Computed values

PBE gives Al3In (space group #221) a density of states within about 0.2 eV of the Fermi energy of 0.465 states/eV per atom and an average vF of 12.16 10⁵ m/s. PBEsol+D3 predicts that alpha-tin monoxide has a density of states within about 0.2 eV of the Fermi energy of 0.077 states/eV per atom. TPSS gives Nb2CoNiSi2 (space group #166) (remark: doubtful) a density of states within about 0.2 eV of the Fermi energy of 0.500 states/eV per atom. LDA predicts that rock salt zirconium nitride (remark: without LO-TO splitting) has a highest phonon wavenumber at q = 0 (without LO–TO splitting) of 515 cm-1. PBE gives NbV (space group #221) a crystal density of 7.517 g/cm3, an avg. NN distance rNN of 2.743 Å, an a of 3.167 Å and an average distance from the V site to its 8 nearest neighbors of 2.743 Å. PET-OMAD-S (machine-learned potential) predicts that In5Ga3Te8 (space group #5) has a softest optical mode frequency at q = 0 (negative if unstable) of 25.08 cm-1. rSCAN predicts that MgSn5O6 (space group #99) has a CBM effective mass of 0.39 m₀. PBE+D3(BJ) predicts that CsAu (space group Pm-3m) has an average volume per atom of 38 Å³ per atom. Experimentally, it has a volume of 38.60 Å³/atom (293 K, diffraction).